Computed values

Compound  Space group  System  Theory  Result  lab value
rhombohedral CaZn3SeTe3  No. 160  (0001) in-plane biaxial strain of -1.6%  r2SCAN  E(ε) − E(0) 4.199 meV atom⁻¹; mean in-plane normal stress in the tension-positive convention -1.424 GPa  -
orthorhombic CaAg3Ga2  No. 65  (001) in-plane biaxial strain of +2%  r2SCAN  longest Ag bond length in the first coordination shell 3.544 angstrom; strain perpendicular to the (001) plane -1.273 %  -
Al2Se3  Imm2  -  SevenNet-l3i5 (machine-learned potential)  volume per atom 26 Å3/atom  Al2Se3 (Cc): volume = 24.63 Å³/atom (diffraction)
orthorhombic MgLuAlO4  No. 74  -1% uniaxial deformation along [010]  r2SCAN  static dielectric constant 12  -